First-principles data

| Formula | Symmetry | System | Functional | Remark | Average volume per atom [A^3/atom] | experiment |
|---|---|---|---|---|---|---|
| FeNiAl2 | P4/mmm | - | r²SCAN | - | 11.6 | - |
| SrCuO6I | P-31c | - | PBEsol | - | 13.6 | - |
| BaEu4Y4 | I4/mmm | - | PET-OMat-S (machine-learned potential) | - | 38.1 | - |
| Nb3Co2Rh | Cm | - | r²SCAN | - | 14.5 | - |
| In6WO12 | R-3 | - | PBEsol | - | 12.4 | volume = 12.19 Å³/atom (diffraction) |
| Hf3ZrC2 | R-3m | - | PBEsol | - | 16.2 | - |
| B1 InAs | - | - | PET-OMAD-S (machine-learned potential) | - | 22.6 | InAs (F-43m): volume = 27.79 Å³/atom (diffraction) |
| NiPtTe10 | C2/m | (001) in-plane biaxial strain of -1% | r²SCAN | - | 29.1 | - |
| Pb2VO4 | I4/mmm | - | PBEsol | - | 13.3 | - |
| Heusler UNi2In | - | - | r²SCAN | - | 16.6 | - |
| MoPd4Au3 | I4/mmm | - | PET-OMat-S (machine-learned potential) | - | 16.2 | - |
| W3Ru3AgAl | Pmm2 | - | HSE06 | - | 14.9 | - |
| C6H14N4O6 | P2_1/c | - | PET-MAD-S 1.6+D3(BJ) (machine-learned potential) | - | 8.5 | volume = 8.95 Å³/atom (200 K, diffraction) |
| AuAg4CuSn4 | Pm | (001) in-plane biaxial strain of -1% | MACE-MPA-0 (machine-learned potential) | - | 21.8 | - |
| TiMoCo6 | P-6m2 | at 4 GPa | EAM (force field) | - | 12.1 | - |
| Ir2I5Br | Cm | - | rVV10 | - | 32.6 | - |
| Co3Ni4 | I4/mmm | - | PET-OMat-S (machine-learned potential) | - | 10.8 | - |
| Ag2ZnSnOTe3 | Cm | - | MACE-MPA-0 (machine-learned potential) | - | 27.2 | - |
| BaCdTiSe4 | P2_1/m | - | MACE-MPA-0 (machine-learned potential) | doubtful: it relaxed to a cell whose proportions differ from the given one's by over 8% | 32.4 | - |
| Pd3Ag | Cmmm | - | PBEsol | - | 15.0 | - |
| CS14 | R-3m | - | r²SCAN+D4 | - | 25.9 | volume = 25.30 Å³/atom (diffraction) |
| HgSn4S2Te3 | I4/mmm | - | r²SCAN | - | 29.2 | - |
| Ga5AlB2N8 | P3m1 | - | r²SCAN | - | 10.0 | - |
| SrBaO4 | C2/m | - | PBEsol | - | 14.9 | - |